DFT results

compound & space group & method & volume [Å³/atom] & experiment \\
\hline
dilithium carbonate & P6$_{3}$/mcm & r2SCAN & 8.0 & Li2CO3 (C2/c): volume = 9.74 Å³/atom (diffraction) \\